Computed values

Compound & Symmetry & Case & measured & Theory & Remark & Result \\
\hline
hexagonal NbB2 & - & uniaxial strain ∥ [11-20]: +1% & - & DFT-r2SCAN & without LO-TO splitting & top optical phonon 792 cm-1 \\
MgZnTe2 & R3m & - & - & DFT-PBEsol & - & volume 31 Å³/atom \\
Ag & Fm-3m & +3% shear strain between [001] and [110] & - & DFT-PBEsol & - & mean distance to the nearest neighbour 2.835 Å; shortest distance from Ag to its first shell of neighbours 2.835 Å; longest distance from Ag to its first shell of neighbours 2.896 Å \\
Pt1 S1 & P42/mmc, tetragonal & - & volume = 18.36 Å³/atom (diffraction) & DFT (LDA) & - & volume 18 Å³/atom \\
C1 Hf1 N1 Ti1 & P4/mmm, tetragonal & - & - & DFT-r2SCAN & - & bulk modulus 269 GPa \\
ordered Ga0.5Al0.5N & R3m, rhombohedral & uniaxial strain ∥ [1-100]: +1% & Ga0.5Al0.5N (alloy, P63mc): electron mobility = 33.6 cm²/(V s) (film, doped, 1.4e+18 carriers per cm³, 295 K, Hall mobility, van der Pauw Hall effect); Ga0.5Al0.5N (alloy, wurtzite, P63mc): hole mobility = 2.7 cm²/(V s) (film, 2.2e+17 carriers per cm³, p-type, Mg-doped, on AlN/sapphire template) & PBEsol on HSE06 bands + SOC & - & electron mobility at 300 K (mean over directions) 1366 cm²/(V s); electron mobility at 300 K (along the stress) 1385 cm²/(V s); electron mobility at 300 K (across the stress, on average) 1356 cm²/(V s); hole mobility at 300 K (mean over directions) 84.39 cm²/(V s); hole mobility at 300 K (along the stress) 51.64 cm²/(V s); hole mobility at 300 K (across the stress, on average) 100.8 cm²/(V s) \\
hexagonal graphite (C) & - & - & bulk modulus = 33 GPa (graphite, 298 K) & rev-vdW-DF2 & - & bulk modulus 160 GPa \\
Heusler LiNi2Sn & - & - & - & DFT-PBEsol & - & energy of formation -0.3 eV/atom \\